Simulation summary

| formula | space group | system | functional | remark | result | experiment |
|---|---|---|---|---|---|---|
| MnSi₂ (manganese silicide) | Fm3̄m, #225 | - | PET-OMat-S (machine-learned potential) | - | volume 14 Å³/atom | - |
| Cu₂MnSiSSe₃ | Cm, #8 | in the unit cell of Cu₂CdSiSSe₃ | PBEsol | - | calculated band gap 0.3 eV | - |
| Ba-Li-In compound Ba₂Li₆In | P3̄m1, #164 | under uniaxial strain of -3% in the [0001] direction | r2SCAN | doubtful: the k-mesh, or the interpolation on it, may be too coarse | density of states within about 0.2 eV of the Fermi level 0.615 states/eV per atom | - |
| AuAlS2 | I-42d | - | MS0 | - | volume 21 Å³/atom | - |
| ScInTe₃ (scandium indium telluride) | Cmc2₁, #36 | under uniaxial strain of -3% in the [100] direction | r²SCAN+D3(BJ) | - | energy relative to the unstrained cell 5.445 meV/atom; uniaxial stress, positive in tension -1.770 GPa | - |
| Rh3Ni3Ag2Al8 | P4/mmm | - | BEEF-vdW | - | energy of formation -0.6 eV/atom | - |
| In₂Sc₃GaN₆ (indium scandium gallium nitride) | Pm, #6 | - | LDA | - | mean electron mass 0.25 m_e | - |
| tetragonal zircon BiVO₄ | I4₁/amd, #141 | biaxially strained by -1.6% in the (100) plane | r2SCAN | - | volume 14 Å³/atom | unstrained BiVO4 (I41/amd): volume 14.63 Å³/atom (diffraction) |
| rhombohedral LaAlO₃ | R3̄c, #167 | - | RPA@r²SCAN | - | energy of formation -3.6 eV/atom | formation enthalpy -1801.6 kJ/mol, or -3.7345 eV/atom (perovskite, 298 K) |
| Mo₂SSe₂Te | P3m1, #156 | biaxially strained by +2% in the (0001) plane | GW (G₀W₀@HSE06) | - | calculated smallest direct gap 0.860 eV | - |
| Cu₄GeTe₅ | R3̄m, #166 | - | PET-OMat-S (machine-learned potential) | - | energy of formation 0.0 eV/atom | - |
| BeZnSeTe | Pmm2, #25 | biaxially strained by -2% in the (010) plane | TASK | - | calculated band gap 2.4 eV | - |
| CaMnIrGe₂ (calcium manganese iridium germanide) | I4̄m2, #119 | - | SevenNet-l3i5 (machine-learned potential) | - | shear modulus (Hill average) 31.54 GPa; Young's modulus (Hill average) 83.75 GPa; elastic constant C11 123.9 GPa; elastic constant C12 56.91 GPa; elastic constant C13 62.48 GPa; elastic constant C33 117.8 GPa | - |
| Sn2GeSiO8 | I-4 | - | MS2 | - | mean electron mass 0.22 m_e | - |
| LaF₂I | R3̄m, #166 | biaxially strained by +1.5% in the (0001) plane | r²SCAN+D3(BJ) | - | energy relative to the unstrained cell 4.453 meV/atom; mean in-plane stress, positive in tension 2.328 GPa | - |
| IrPtAg3Al5 | P4mm | on the lattice of IrPtNi3Al5 | HSE06 | - | calculated band gap 0.0 eV | - |
| Fe5CoNi | Cm | -4.5% biaxial strain in the (100) plane | r2SCAN | - | volume 11 Å³/atom | - |
| AgAuCl4 | C2/m | - | LDA (VWN) | - | calculated smallest direct gap 0.884 eV | - |
| Ba2SrO3 | C2/m | C2 order | LDA | doubtful | hole mass (harmonic mean over directions) 0.957 m_e | - |
| α-oxygen (O) | - | under uniaxial strain of -1% in the [010] direction | LDA | - | calculated band gap 1.2 eV | - |
| Nb-Pt compound Nb₈Pt | Fmmm, #69 | - | MACE-MPA-0 (machine-learned potential) | - | lowest optical phonon at the zone centre (negative if imaginary) 89.97 cm⁻¹ | - |
| Sr4MgTe5 | I4/mmm | - | OFR2 | doubtful: it includes the strain energy of another functional's geometry | energy of formation -1.6 eV/atom | - |
| C₂Sb₂O₆S₂ | C2/c, #15 | pressurized to 6 GPa | r²SCAN+D3(BJ) | without LO-TO splitting | top optical phonon 1622 cm-1 | - |
| MgCu₄P₂ (magnesium copper phosphide) | R3̄m, #166 | under uniaxial strain of +2% in the [112̄0] direction | SevenNet-0 (machine-learned potential) | - | volume 14 Å³/atom | - |